With PET-OMat-S (machine-learned potential), we obtain for α-quartz SiO2 in P3121, #152 a volume of 13 Å³ per atom. When SiO2 (P3121) is measured, the volume is 12.58 Å³/atom (diffraction).

Calculations on ζ-Nb2O5 with LAK yield a volume of 13 Å³ per atom. As measured, Nb2O5 (C2/c) has a volume of 11.91 Å³/atom (diffraction).

With AM05, we obtain for CaHfNi2C2 in P-4m2, #115 a volume of 14 Å³ per atom.

Calculations on MgTaNbO6 in P42nm, #102 (+1.5% biaxial strain in the (001) plane) with MACE-MPA-0+D3(BJ) (machine-learned potential) yield a volume of 12 Å³ per atom.

With rev-vdW-DF2, we obtain for hexagonal Ge2Sb2Te5 in P-3m1 a volume of 30 Å³ per atom.

With EAM (force field), we obtain for W in Im-3m, #229 a volume of 16 Å³ per atom. Experimentally, it has a volume of 15.85 Å³/atom (diffraction).

With SevenNet-0 (machine-learned potential), we obtain for Cu2ScAlO4 in P-3m1, #164 a volume of 12 Å³ per atom.

With PET-OMat-S (machine-learned potential), we obtain for AgIn in P4/mmm, #123 (+2.4% biaxial strain in the (001) plane) a volume of 22 Å³ per atom.

With CHGNet 0.3.0 (machine-learned potential), we obtain for TaWSi4 in C2/m, #12 a volume of 14 Å³ per atom.

Calculations on MgZnSn2O6 in R3, #146 (+2.4% biaxial strain in the (0001) plane) with PBEsol yield a volume of 12 Å³ per atom.

With PET-OMat-S (machine-learned potential), we obtain for TaVC2 in P-6m2, #187 a volume of 12 Å³ per atom.

With r2SCAN, we obtain for β-tin Ge in I41/amd, #141 a volume of 19 Å³ per atom. As measured, Ge (Fd-3m) has a volume of 22.63 Å³/atom (diffraction).

With CHGNet 0.3.0 (machine-learned potential), we obtain for La8N4S3Se3 in Pm, #6 (-2.25% biaxial strain in the (001) plane) a volume of 25 Å³ per atom.

With WC, we obtain for hcp Ru (at 16 GPa) a volume of 13 Å³ per atom. Experiment gives Ru (P63/mmc) at ambient pressure a volume of 13.55 Å³/atom (diffraction).

Calculations on 1T-RhTe2 with PBE+rVV10L yield a volume of 24 Å³ per atom. In experiments on RhTe2 (Pa-3), the volume is 22.27 Å³/atom (diffraction).

Calculations on H2CoSeO5 in C2/c, #15 (-1% biaxial strain in the (001) plane) with PBE yield a volume of 11 Å³ per atom.